Compound  Symmetry  Theory  Remark  Result  experiment
moskvinite KNa$_2$YSi$_6$O$_{15}$  -  DFT-HSE06  -  theoretical least direct gap 6.86 eV; theoretical band gap with spin-orbit coupling 6.71 eV  -
PtSe$_2$Br$_2$  No. 12  DFT-HSE06  -  theoretical least direct gap 1.49 eV; theoretical band gap with spin-orbit coupling 1.38 eV; theoretical least direct gap with spin-orbit coupling 1.48 eV  -
defect chalcopyrite HgIn2Te4  I-4  GW (G0W0 from r2SCAN)  -  theoretical least direct gap 1.45 eV; quasiparticle weight at valence top 0.76; quasiparticle weight at conduction bottom 0.78; theoretical band gap with spin-orbit coupling 1.18 eV; theoretical least direct gap with spin-orbit coupling 1.18 eV  band gap = 0.86 eV, band gap = 0.86 eV (defect chalcopyrite (uncertain), 298 K)
Rb$_2$Po  No. 225  DFT-HSE06  -  theoretical least direct gap 2.37 eV; theoretical band gap with spin-orbit coupling 1.57 eV; theoretical least direct gap with spin-orbit coupling 1.76 eV  -
potassium plutonium hafnium oxide (K$_2$PuHfO$_6$)  No. 225  DFT-HSE06  -  theoretical least direct gap 2.22 eV  -
Na$_2$MgTeS$_4$  No. 74  DFT-HSE06  -  theoretical least direct gap 1.71 eV; theoretical band gap with spin-orbit coupling 1.04 eV; theoretical least direct gap with spin-orbit coupling 1.65 eV  -
strontium tin telluride (Sr$_2$SnTe$_4$)  No. 40  DFT-HSE06  -  theoretical least direct gap 1.58 eV; theoretical band gap with spin-orbit coupling 1.34 eV; theoretical least direct gap with spin-orbit coupling 1.51 eV  -
ecandrewsite (zinc metatitanate)  -  GW (G0W0 from r2SCAN)  -  theoretical least direct gap 5.08 eV; quasiparticle weight at valence top 0.75; quasiparticle weight at conduction bottom 0.74; theoretical band gap with spin-orbit coupling 5.06 eV; theoretical least direct gap with spin-orbit coupling 5.08 eV  band gap = 3.1 eV
calcium yttrium silver telluride (CaYAgTe$_3$)  No. 11  DFT-HSE06  -  theoretical least direct gap 1.27 eV; theoretical band gap with spin-orbit coupling 0.98 eV; theoretical least direct gap with spin-orbit coupling 1.12 eV  -
C$_{11}$H$_{10}$N$_2$O$_2$  No. 4  DFT-HSE06  -  theoretical least direct gap 4.38 eV; theoretical band gap with spin-orbit coupling 4.38 eV  -
cesium rubidium magnesium bromide (Cs$_3$RbMg$_2$Br$_8$)  No. 164  DFT-HSE06  -  theoretical least direct gap 5.36 eV; theoretical band gap with spin-orbit coupling 5.19 eV; theoretical least direct gap with spin-orbit coupling 5.19 eV  -
thallium terbium dysprosium selenide (Tl$_3$Tb$_2$DySe$_6$)  No. 12  DFT-HSE06  4f levels left out  theoretical least direct gap 2.23 eV; theoretical band gap with spin-orbit coupling 1.65 eV; theoretical least direct gap with spin-orbit coupling 1.99 eV  -